DFT results

We ran DFT (PBEsol) on LiSnNO (R3m, #160) and found that its electron band mass is 0.17 m0.
When GaAl2N3 (Immm) (-2.4% uniaxial strain along [010], other dimensions held) is calculated with hybrid DFT (HSE06), the calculated band-gap energy is 4.35 eV. As measured, GaAl2N3 (alloy, P63mc) has a band gap of 4.87 eV (film, optical transmittance and reflectance).
We ran hybrid DFT (HSE06) on MgTiZnGa (Pmmm) and found that its incompressibility is 92 GPa.
When P2Se (P21/m) is calculated with rVV10 (remark: without LO-TO splitting), the top zone-centre optical mode is 437 cm^-1.